[r2SCAN] TiIr2Au (P4/mmm): resistivity times mean free path, ρλ (in the basal plane) = 9.972 10⁻¹⁶ Ω m², resistivity times mean free path, ρλ (along c) = 12.70 10⁻¹⁶ Ω m²
[PET-OMat-S (machine-learned potential)] InAl3P2Sb2 (Cm): formation energy = -0.29 eV/atom
[r²SCAN+SOC] ZrPd2Al (Immm): calculated band gap = 0.00 eV; vs measured: ZrPd2Al (Heusler, Fm-3m): band gap = 0 eV (a metal, no gap)
[HSE06] TaNb₂Mo₃ (P4/mmm), on the lattice of TaW2Mo3: calculated band gap = 0.00 eV
[r2SCAN] Sn5S2Te3 (Cm), +2% biaxial strain in the (001) plane (remark: without LO-TO splitting): highest zone-center phonon frequency = 228 cm-1
[PBEsol] Ti₆C (Cmmm): density of states within about 0.2 eV of the Fermi level = 0.789 states/eV per atom
[PBEsol] Lu₄PAsBiSb (P2/m): formation energy = -1.18 eV/atom
[HSE06+BSE] CsCuC₂ (P4₂/mmc): binding energy of the lowest direct exciton = 0.711 eV
[PBEsol] Ba₃InN₃ (P6₃/m): shear modulus (Hill average) = 27.61 GPa, Young's modulus (Hill average) = 70.98 GPa, elastic constant C11 = 94.07 GPa, elastic constant C12 = 33.70 GPa, elastic constant C13 = 36.71 GPa
[SevenNet-l3i5 (machine-learned potential)] AuSbF₆ (R-3): formation energy = -1.86 eV/atom
[r2SCAN] TaTiMo₂Si₄ (Pm): density = 7.635 g/cm³, mean distance to the nearest neighbour = 2.516 Å, lattice constant a = 4.846 Å, lattice constant b = 3.997 Å, lattice constant c = 5.988 Å, β of the conventional cell = 91.56 °
[r2SCAN] TiCu₂Sb (P4/mmm): phonon-limited resistivity at 300 K = 17.7 μΩ cm
[PBEsol] Rb2KTlI4 (P2/m): elastic Debye temperature = 109.4 K
[PBEsol] Cs₂O₈IBr (I-4m2), +1.5% biaxial strain in the (001) plane, other dimensions held (remark: without LO-TO splitting): highest zone-center phonon frequency = 866 cm-1
[r2SCAN] KLaCs₂I₆ (R3): density = 3.768 g/cm³, mean distance to the nearest neighbour = 3.341 Å, lattice constant a = 9.239 Å, mean distance from the Cs site to its 6 nearest neighbours = 4.030 Å
[r²SCAN+SOC] BaSrCa₂Zn (P4/mmm): density of states within about 0.2 eV of the Fermi level = 1.237 states/eV per atom
[HISS] InGa₂AlSb₄ (R3m): calculated band gap = 0.82 eV
[HSE06] MoNi2 (Cmcm): calculated band gap = 0.00 eV
[HSEsol+SOC] MgZn₇SSe₇ (P3m1): calculated smallest direct gap = 2.244 eV
[r²SCAN-L] CaPtZnAl₂ (I4mm): volume = 19.0 Å³/atom
[MS0] IrAgCuGa (F-43m): density of states within about 0.2 eV of the Fermi level = 0.359 states/eV per atom, mean Fermi velocity = 7.492 10⁵ m/s
[HSE06] Sr₂PdPt (R3m), on the lattice of Sr2PdCu: calculated band gap = 0.00 eV
[LDA] Y₆Pb₃O₂ (I4/mmm): volume = 23.3 Å³/atom
[LDA] Ba₂ScAgO₄ (P4/mmm): bulk modulus = 102 GPa
[r2SCAN] RbKNa4H6 (C2/m): mean electron effective mass = 0.67 m_e
[SCAN] TlNaAg2Se2 (P-3m1) (remark: doubtful: it includes the strain energy of another functional's geometry): formation energy = -0.46 eV/atom
[PBEsol] AlPS3Se (P1), +0.8% biaxial strain in the (001) plane: calculated smallest direct gap = 1.997 eV
[OFR2] zinc-blende CdS (F-43m): volume = 25.0 Å³/atom; vs measured: volume = 24.81 Å³/atom (diffraction)
[PBEsol] ScPtAs (F-43m): longitudinal speed of sound in a polycrystal = 4.617 km/s, transverse speed of sound in a polycrystal = 2.303 km/s, elastic Debye temperature = 289.0 K
[OFR2] ZnZr₂Ti (P4/mmm): formation energy = -0.12 eV/atom
[r2SCAN] cubic inverse perovskite Sr₃GeO: density = 4.547 g/cm³, mean distance to the nearest neighbour = 2.731 Å, lattice constant a = 5.044 Å, mean distance from the Ge site to its 12 nearest neighbours = 3.567 Å
[LDA] Co₂Fe₃ (C2/m), -1.2% biaxial strain in the (001) plane: net magnetic moment = 2.29 μB/atom